DFT results

[r²SCAN] monticellite (calcium magnesium orthosilicate) (Pnma): elastic shear modulus = 59 GPa, Young's modulus of elasticity = 150 GPa; vs experiment: shear modulus 55.2 GPa (monticellite (olivine), single crystal, 298 K, isotropic average)
[r2SCAN+U] Ni2Ge3O8 (C2/m): computed E_g = 3.1 eV
[r2SCAN+DMFT at 600 K with no U on the anions] TiTaN (P3m1): DMFT optical conductivity integrated up to 0.5 eV, normalized to the band-structure value = 80 %, visible light transmittance of a 10 nm film (DMFT) = 21.6 %, reflectivity at 633 nm (DMFT) = 51 %, band gap in the paramagnetic state (DMFT optics) = 0.0 eV
[HSE06] CaFe2O4-type BaLa2O4: computed E_g = 4.6 eV
[r2SCAN, from the Fermi surface] SrCuGe (P-6m2): mean plasma energy ħω_p = 4.73 eV
[r2SCAN+rVV10] Ba2Ti5O9 (P4/mmm): ω_p,a = 1.48 eV, plasma energy along the b direction = 1.48 eV, intraband plasma frequency for c-axis polarisation = 1.05 eV, intraband plasma frequency maximised over crystal directions = 1.48 eV
[r²SCAN] NaPbF3 (R3c): elastic shear modulus = 14 GPa, Young's modulus of elasticity = 36 GPa
[r²SCAN] Ag2InAlSe2S2 (C2): formation energy per atom = -0.7 eV/atom
[r2SCAN+U] GeV3O9 (I4cm) (remark: the magnetic order is undecided): largest site-resolved magnetic moment = 0.66 μB, magnetization = 0.00 T, energy gain of the FM state over the most stable alternative spin configuration = 0.0 meV per magnetic atom
[HSE06] Zn3Te2Se (Cc): computed minimum direct band gap = 2.23 eV
[r²SCAN] beta-Li3TaO4 (C2/c): phonon thermal conductivity κ_ph in the direction where it is highest, from the Boltzmann equation with r2SCAN at 300 K = 3.05 W m-1 K-1
[r2SCAN+U] CaLaCrVO6 (Pc): elastic shear modulus = 97 GPa, Young's modulus of elasticity = 249 GPa
[Boltzmann equation in r2SCAN, with N's mass set to 59] spinel tritin tetranitride (Fd-3m), temperature: 300, mass of: N, mass: 59.0: wave-like tunneling fraction of the lattice thermal conductivity at 300 K from the Boltzmann transport equation in r2SCAN with the mass of one element altered = 2.60 %, Γ_4ph/Γ_total of heat-carrying phonons at 300 K (r2SCAN, BTE, mass of one element changed) = 3.0 %, κ-weighted median phonon MFP at 300 K with mass substitution on one element (Boltzmann transport, r2SCAN meta-GGA) = 121.6 nm, a-axis lattice thermal conductivity κ_lat at 300 K with mass substitution on one element (r2SCAN, phonon BTE) = 25.17 W m-1 K-1, b-axis lattice thermal conductivity at 300 K (BTE, r2SCAN) with the atomic mass of one element changed = 25.17 W m-1 K-1, phonon thermal conductivity in the c direction at 300 K from the BTE with r2SCAN force constants and one element assigned a different mass = 25.17 W m-1 K-1
[r²SCAN] AgZnGaTe3 (Cm): r2SCAN λ_ep at a hole doping of 0.1 h⁺/atom = 0.19, Allen–Dynes log-average phonon frequency (0.1 holes/atom, r2SCAN) = 7.2 meV, anisotropic T_c at a doping of 0.1 holes per atom (r2SCAN) = 0.0 K, superconducting critical temperature T_c at a hole concentration of 0.1 per atom in r2SCAN = 0.0 K
[Boltzmann equation in r2SCAN, with Te's mass set to 32.1] ordered CdTe0.2S0.8 (I-4), temperature: 300, mass of: Te, mass: 32.1: wave-like tunneling fraction of the lattice thermal conductivity at 300 K from the Boltzmann transport equation in r2SCAN with the mass of one element altered = 1.49 %, Γ_4ph/Γ_total of heat-carrying phonons at 300 K (r2SCAN, BTE, mass of one element changed) = 29.3 %, κ-weighted median phonon MFP at 300 K with mass substitution on one element (Boltzmann transport, r2SCAN meta-GGA) = 190.9 nm, a-axis lattice thermal conductivity κ_lat at 300 K with mass substitution on one element (r2SCAN, phonon BTE) = 8.93 W m-1 K-1, b-axis lattice thermal conductivity at 300 K (BTE, r2SCAN) with the atomic mass of one element changed = 8.93 W m-1 K-1, phonon thermal conductivity in the c direction at 300 K from the BTE with r2SCAN force constants and one element assigned a different mass = 7.74 W m-1 K-1
[HSE06] λ-lanthanum orthoborate: cell volume per atom = 12 Å³ per atom; vs experiment: volume 12.39 Å³/atom (296 K, diffraction)
[r2SCAN+U] orthorhombic trinickel bis(arsenate): bulk modulus B = 151 GPa
[r²SCAN] BaPtTeO6 (P312): mass per unit volume = 6.62 g/cm³, energy above the convex hull of competing phases = -53 meV atom⁻¹, cohesive energy E_c = 4.56 eV/atom
[r²SCAN] TlCuZrSe3 (Cmcm): elastic shear modulus = 23 GPa, Young's modulus of elasticity = 58 GPa
[r²SCAN] orthorhombic tritantalum pentanitride(110): E_vac − E_VBM = 5.7 eV; vs experiment: Ta3N5 (orthorhombic, Cmcm): ionisation energy 6.2 eV (nanostructure, UPS)
[r²SCAN] PdCu8 (I4/mmm): magnetization M = 0.0 μ_B/atom
[r²SCAN] D019 yttrium trialuminide(10-11) (P63/mmc): workfunction = 4.0 eV
[r²SCAN] BaSn2O3 (C2/c): computed minimum direct band gap = 1.80 eV
[r²SCAN] CoAsS (Pca21), (001) surface, no spin (remark: may be polar): surface energy = 1.2 J m⁻²